First-principles data

bcc Cs by BLYP (remark: from a calculation that gave no moduli) => elastic stiffness coefficient c11 1.5 GPa, elastic stiffness coefficient c12 1.7 GPa, elastic stiffness coefficient c13 1.7 GPa, elastic stiffness coefficient c33 1.5 GPa, elastic stiffness coefficient c44 0.9 GPa, elastic stiffness coefficient c66 0.9 GPa [expt.: C11 2.45 GPa (0 K), C12 2.06 GPa (cubic, single crystal, 78 K), C44 1.44 GPa (bcc, single crystal, 280 K)]
hP12-WB2 (space group P63/mmc) by vdW-DF3-opt2 => shear modulus of a randomly oriented polycrystal 224 GPa, polycrystalline Young's modulus E 547 GPa, polycrystalline Poisson's ratio ν 0.222, elastic stiffness coefficient c11 600 GPa, elastic stiffness coefficient c12 150 GPa, elastic stiffness coefficient c13 196 GPa
EuBiW2O9 (space group Pnma) by r2SCAN0 => net spin moment 0.46 μB/atom
cotunnite-type ThS₂ by vdW-DF2 => lattice parameter along the a axis 7.475 Å, cell parameter along the b axis 4.436 Å, cell length c 8.876 Å [expt.: a = 7.267, b = 4.273, c = 8.615 Å (diffraction, on the paper's own axes)]